DFT results

CsAgCl₂ [R3̄m] by PBEsol → average volume per atom 47.1 Å³ per atom [expt.: CsAgCl2 (Cmcm): volume = 29.84 Å³/atom (diffraction)]
CoPt₂Ni [P2/m], (001) biaxial strain, ε = +1.2% by HSE12 → calculated band gap 0.00 eV
Ga2Al2AsN3 [P3m1] by PBEsol → near-Fermi-level density of states (DOS, window half-width ≈ 0.2 eV) 0.168 states/eV per atom
SrCaSe₆ [P4̄] by PBEsol → lowest zone-center optical phonon frequency (negative if imaginary) 48.54 cm⁻¹